Simulation summary

Calculations on Ba2CrTaSO5 in I4mm with r2SCAN (remark: not the ground state) yield a net magnetic moment μ of 0.30 Bohr magnetons per atom.

With PET-OMAD-S (machine-learned potential), we obtain for BiNb₆Sb in Pm3̄ a volume per atom of 18.3 Å^3/atom.

Calculations on PbZnSe2 in Cm (on the lattice of CdZnSe2) with PBEsol (remark: without LO-TO splitting) yield a highest Γ-point phonon frequency of 264 cm-1.

With PBEsol, we obtain for NaLaOS in P4/nmm a θ_D from elastic constants of 327.6 K.

With r2SCAN, we obtain for B₂PAs in P4̄m2 (under 16 GPa) a low-frequency dielectric constant of 9.2.

With SevenNet-l3i5 (machine-learned potential), we obtain for MgSrAsO₄F in C2/c a formation energy of -2.50 eV atom⁻¹.

Calculations on Na2Ag2Br3I in C2 with r2SCAN+D3(BJ)-ATM yield a directional harmonic mean hole mass ⟨1/m_h*⟩⁻¹ of 1.538 m₀.

Experimentally, TiLi2O3 (C2/c) has a thermal conductivity of 3 W/(m K) (polycrystal, 300 K, laser flash diffusivity and heat capacity). Calculations on TiLi₂O₃ in Imm2 with r2SCAN yield a Tr(κ_L)/3 at 300 K of 10.10 W/m·K and a lattice thermal conductivity (κ_xx + κ_yy + κ_zz)/3 at 300 K with one isotope per element of 10.23 W/m·K.